Computed values

Calculations on Nb2TeSe2 (P21/m) with DFT (r2SCAN) yield an energy of formation of -0.87 eV per atom.
Calculations on aluminum vanadium sulfide (Al2VS4) (P-3m1) with hybrid DFT (HSE06) yield a theoretical band gap of 1.88 eV.
Calculations on Li4B2O5 (C2/c) with derived from AFQMC on cohesion (with the RPA's size correction) yield a correlation contribution to the cohesive energy of 1.53 eV per atom.
With DFT (r2SCAN), we obtain for a (10-11) slab of Mn3Pd5Sn2 intermetallic (R-3m) a surface energy of 1.37 J/m².
With DFT (r2SCAN), we obtain for strontium nickel hydride (Sr3Ni2H9) (I4/mmm) a largest atomic moment of 0.70 μB, a magnetisation of 0.00 T, a size of the spin polarisation at Fermi level of 0.00 % and a lead of parallel spins over the best other order of -46 meV per magnetic atom.
Calculations on Cs3NaPb4 (Cmcm) with DFT (r2SCAN) yield an energy of formation of -0.40 eV per atom.
With DFT (r2SCAN), we obtain for a (10-12) slab of SmGa2 intermetallic (P6/mmm) a work function of 3.43 eV.
Calculations on Dy6Mn23 intermetallic (Fm-3m) with DFT (r2SCAN) (remark: 4f moments left out) yield a net moment of 1.20 μB per atom. When it is measured, the saturation moment per atom is 1.78 μB.
With hybrid DFT (HSE06), we obtain for magnesium mercury telluride (Mg2HgTe3) (Cc) a net moment of 0.00 μB per atom.
Calculations on orthorhombic beta-LiAlO2 with G0W0 with the Bethe-Salpeter equation (from r2SCAN) yield an energy of the lowest direct exciton by G0W0 and the Bethe-Salpeter equation of 7.86 eV and a theoretical binding energy of the exciton that the optical gap counts of 0.94 eV.
With DFT (r2SCAN), we obtain for potassium iron selenide (K2Fe5Se5) (I4/m) an energy of formation of -0.66 eV per atom.
With r2SCAN+U, we obtain for aluminum chromium fluoride (AlCrF5) (Immm) (remark: the magnetic order is undecided) a net moment of 0.57 μB per atom.
With the RPA on the bulk modulus (on r2SCAN's orbitals), we obtain for HfZrC (C2/m) a bulk modulus by the RPA of 140 GPa.
With DFT (r2SCAN), we obtain for the (001) perovskite CaTiO3 surface (Pnma) an ionization potential of 6.41 eV.
With AFQMC on the volume (with the RPA's size correction), we obtain for lithium silver antimonide (Li2AgSb) (F-43m) a bulk modulus by AFQMC of 58.7 GPa, a volume by AFQMC of 17.69 Å³ per atom and a correction by AFQMC to the volume of -2.2 %. Experiment gives it a volume of 17.83 Å³/atom (diffraction).
Calculations on monoclinic ZnAs2 with r2SCAN+rVV10 yield a volume of 22.9 Å³ per atom. When ZnAs2 (P21/c) is measured, the volume is 23.29 Å³/atom (diffraction).
With PBEsol+DMFT at 600 K, we obtain for barium iron oxide (BaFe2O4) (Cmc21) a magnetic ions' share of the states at the poorer edge of that gap of 40 %.
With DFT (r2SCAN), we obtain for alpha-BiFeO3 an energy of formation of -1.48 eV per atom.
With r2SCAN+rVV10, we obtain for InGeSe3 (R-3) a theoretical band gap of 1.04 eV.
Calculations on calcium vanadium oxide (Ca6VO8) (Fm-3m) with DFT (r2SCAN) (remark: the magnetic order is undecided) yield a net moment of 0.00 μB per atom.
With DFT (r2SCAN), we obtain for a (021) slab of barium cobalt arsenide (BaCo5As3) (Cmcm) a surface energy of 1.17 J/m².
With hybrid DFT (HSE06), we obtain for magnesium vanadium oxide (Mg8V5O16) (C2/m) a theoretical band gap of 1.91 eV.
With DD-r2SCANH with spin-orbit coupling, we obtain for AlGeO3 (P-31m) an excess of the least direct gap over the band gap by DD-r2SCANH of 0.00 eV.
With r2SCAN+rVV10, we obtain for ThRhSb (F-43m) a net moment of 0.00 μB per atom.
With DFT (r2SCAN), we obtain for erbium zirconium nitride (Er3ZrN4) (Cmmm) an energy of formation of -2.07 eV per atom.
With evGW0, we obtain for CH4O2N2 (P212121) a theoretical band gap of 9.36 eV.
Calculations on zirconium tantalum nitride (ZrTaN3) (Ibca) (double counting: following, bands: pbesol, kelvin: 600) with PBEsol+DMFT at 600 K yield a magnetic ions' share of the states at the poorer edge of the gap by DMFT, taken as 0 if there is no gap or a wide band sets it of 0.00 %.
Calculations on the (100) half-Heusler ScPdSb surface with DFT (r2SCAN) yield a surface energy of 1.26 J/m².
Calculations on gold gallium oxide (AuGaO2) (P63/mmc) with DFT (r2SCAN) yield a shear modulus of 60 GPa and a Young's modulus of 162 GPa.
Calculations on nickel palladium germanide (NiPdGe) (P4/nmm) with DFT (r2SCAN) yield an energy of formation of -0.44 eV per atom.
With DFT (r2SCAN), we obtain for Ta5Ga3 (I4/mcm) a bulk modulus of 199 GPa.
Calculations on Hf6Fe5Cu intermetallic (Immm) with DFT (r2SCAN) yield a bulk modulus of 149 GPa.